Computed values

We ran DD-RSH-CAM with spin-orbit coupling on CdSiAsP in Cc and found that its computed band-gap energy is 1.8 eV.

When AgPF6 in Fm-3m is calculated with hybrid DFT (HSE06), the computed band-gap energy is 5.4 eV.

When the (0001) C14 TiZn₂ surface is calculated with DFT (r2SCAN), the surface formation energy is 1.8 J/m².

We ran DFT (r2SCAN) on Mn3CoSi in P213 and found that its density is 6.76 g/cm³, its energy above the lowest-energy combination of other phases is 42 meV atom⁻¹, its crystal binding energy relative to isolated atoms is 4.10 eV atom⁻¹ and its electronic density of states at the Fermi level N(E_F) is 0.50 per eV per atom.

When MgVF₅ (magnesium vanadium fluoride) in C2/c is calculated with hybrid DFT (HSE06), the average altermagnetic spin splitting (HSE06) is 0.012 eV.

When SrAl2S4 in Cccm is calculated with diffusion Monte Carlo on cohesion (with LDA's fixed nodes), the E_coh (DMC) is 4.63 eV atom⁻¹.

When CoTeO4 in P21/c is calculated with DFT (r2SCAN), the density is 6.26 g/cm³, the energy above the lowest-energy combination of other phases is 12 meV atom⁻¹ and the crystal binding energy relative to isolated atoms is 4.19 eV atom⁻¹.

When the (112̄3) facet of Sc₃AlO₆ (scandium aluminum oxide) in R3̄ is calculated with DFT (r2SCAN), the surface formation energy is 1.5 J/m².

When the (001) AgGa(SeO₄)₂ surface in C2/m is calculated with r²SCAN+rVV10 (remark: may be polar), the surface formation energy is 1.1 J/m².

When the (113) surface of SrAu3Ga4 in P4/mmm is calculated with DFT (r2SCAN), the work function is 3.7 eV.

When the (10-2) surface of C14S4F8 in P21/c is calculated with r²SCAN+D4, the valence band maximum below the vacuum level is 5.8 eV.

When the (100) facet of Co₅GaS₈ (cobalt gallium sulfide) in F4̄3m is calculated with DFT (r2SCAN), the surface formation energy is 0.8 J/m².

We ran DFT (r2SCAN) on intermetallic RuOs in P6̄m2 and found that its density is 17.59 g/cm³, its energy above the lowest-energy combination of other phases is 1 meV atom⁻¹, its crystal binding energy relative to isolated atoms is 7.22 eV atom⁻¹ and its electronic density of states at the Fermi level N(E_F) is 0.67 per eV per atom.

When the (210) intermetallic FeAl surface in P4/mmm is calculated with DFT (r2SCAN), the work function is 4.3 eV.

We ran r²SCAN+rVV10 on Co₃Se₄ (cobalt selenide) in C2/m and found that its computed band-gap energy is 0.0 eV.

We ran AFQMC on cohesion (against r²SCAN) on BaZnO₂ (barium zinc oxide) in P3₁21 and found that its AFQMC correction to the cohesive energy is -0.09 eV atom⁻¹.

When NaCaP in F-43m is calculated with r²SCAN+rVV10, the formation enthalpy is -1.0 eV atom⁻¹.

We ran diffusion Monte Carlo on cohesion (with LDA's fixed nodes) on Ca₂ZnN₂ (calcium zinc nitride) in I4/mmm and found that its E_coh (DMC) is 3.52 eV atom⁻¹.

When KCuO₂ (potassium copper oxide) in Cmcm is calculated with DFT (r2SCAN), the modulus of rigidity is 19 GPa and the modulus of elasticity is 50 GPa.

When intermetallic PdGa₂ in Fm3̄m is calculated with DFT (r2SCAN), the density is 7.87 g/cm³, the energy above the lowest-energy combination of other phases is 20 meV atom⁻¹, the crystal binding energy relative to isolated atoms is 3.69 eV atom⁻¹ and the electronic density of states at the Fermi level N(E_F) is 0.35 per eV per atom.

We ran AFQMC on cohesion (with the RPA's size correction) on NaGaP (sodium gallium phosphide) in C2/m and found that its AFQMC atomization energy per atom is 3.00 eV atom⁻¹ and its fraction of the cohesive energy due to electron correlation is 48 %.

When the (010) facet of NaGdTi₂O₆ (sodium gadolinium titanium oxide) in Pmn2₁ is calculated with r²SCAN+U, the surface formation energy is 1.1 J/m².

We ran DFT (r2SCAN) on Sc₂ZrWO₈ (scandium zirconium tungsten oxide) in I4̄ and found that its formation enthalpy is -3.3 eV atom⁻¹.

We ran vdW-DF-cx on InGeSe in R3̄m and found that its density is 5.41 g/cm³ and its energy above the lowest-energy combination of other phases is 9 meV atom⁻¹.

We ran DFT (r2SCAN) on SrCa₃O₄ (strontium calcium oxide) in Cmmm and found that its formation enthalpy is -3.1 eV atom⁻¹.

We ran DD-RSH-CAM with spin-orbit coupling on Li₂SrSnSe₄ (lithium strontium tin selenide) in I4̄2m and found that its computed band-gap energy is 3.2 eV.

We ran hybrid DFT (HSE06) on Ho₂CTe in R3̄m (remark: 4f levels left out) and found that its computed band-gap energy is 0.0 eV.

When scheelite-type BaWO4 in I41/a is calculated with r²SCAN, from the elastic constants, the compressional wave speed in the polycrystal is 3.94 km s⁻¹, the polycrystalline shear wave velocity v_s is 2.04 km s⁻¹ and the Θ_D (elastic) is 263 K.

We ran DFT (r2SCAN) on β-Si3N4 in P63/m and found that its formation enthalpy is -1.3 eV atom⁻¹. In experiments on it, the formation enthalpy is -828 kJ/mol, or -1.226 eV/atom (powder, 298.15 K, fluorine combustion calorimetry).

We ran r²SCAN+rVV10 on VSe₅ (vanadium selenide) in Cmcm and found that its volume per atom is 24 Å³ per atom.

We ran DFT (r2SCAN) on the (110) intermetallic Ti₂PdCu₂ surface in Immm and found that its surface formation energy is 1.7 J/m².

We ran r²SCANh on Cs7Ni4F15 in P21/c and found that its energy gap at the r²SCANh level is 5.25 eV and its minimum direct gap minus fundamental gap from r2SCANh is 0.00 eV.